Computed values

As measured, CoFe0.5Al0.5 (Pm-3m) has an ordered moment of 2.68 μB (film, 10 nm, for Fe, 300 K, XMCD sum rules). We ran PBE+rVV10L on L21 Co₂FeAl (+1.5% axial strain in the [001] direction) and found that its ⟨v_F⟩ is 6.371 10⁵ m/s and its maximum spin magnetic moment on a single atom is 2.752 μB. When trigonal TaSn in P3̄m1 is calculated with BLYP, the ⟨v_F⟩ is 3.772 10⁵ m/s.